{"compound": "In6BAs7", "space_group": "R3m, No. 160", "method": "PET-MAD-S 1.6 (machine-learned potential)", "bulk modulus [GPa]": 58}
{"compound": "BaSr2RuSb2O6", "space_group": "P3m1", "system": "+1% biaxial strain in the (0001) plane", "method": "r2SCAN", "density of states within about 0.4 eV of the Fermi level [states/eV per atom]": 0.305, "energy relative to the unstrained cell [meV/atom]": 1.836, "mean in-plane stress, positive in tension [GPa]": 1.968}
{"compound": "Ta7ZrC4", "space_group": "Pm, No. 6", "method": "PET-MAD-S 1.6 (machine-learned potential)", "lowest optical phonon at the zone centre (negative if imaginary) [cm⁻¹]": 84.01}
{"compound": "Sm3LaN4", "space_group": "Pm-3m, No. 221", "system": "[110] axis strained uniaxially by -1.2%", "method": "r2SCAN", "magnetic moment [μB/atom]": 1.88}
{"compound": "Ge3STe2", "space_group": "Cm, No. 8", "method": "r2SCAN", "volume [Å³/atom]": 26.0}
{"compound": "Fe2CoSi", "space_group": "Fm-3m, No. 225", "method": "PBEsol", "magnetic moment [μB/atom]": 1.06, "expt.": "saturation moment per atom = 1.3 μB (polycrystal, 1.8 K, SQUID saturation magnetization)"}
{"compound": "CS2", "space_group": "Cmce, No. 64", "system": "pressurized to 1 GPa", "method": "HSE06+D3", "lattice constant b [Å]": 5.304, "lattice constant c [Å]": 9.123, "density [g/cm³]": 1.686, "mean distance to the nearest neighbour [Å]": 1.541, "shortest distance from C to its first shell of neighbours [Å]": 1.541, "longest distance from C to its first shell of neighbours [Å]": 1.541, "expt.": "CS2 (Cmce): a = 6.344, b = 5.524, c = 8.997 Å (single crystal, 143 K, single-crystal X-ray diffraction, on the paper's own axes); CS2 (Cmce) at ambient pressure: density = 1.554 g/cm³"}
{"compound": "Sn3Co2", "space_group": "P-4c2, No. 116", "system": "under biaxial strain of -2% in the (001) plane", "method": "MACE-MPA-0 (machine-learned potential)", "energy relative to the unstrained cell [meV/atom]": 8.367, "mean in-plane stress, positive in tension [GPa]": -3.756}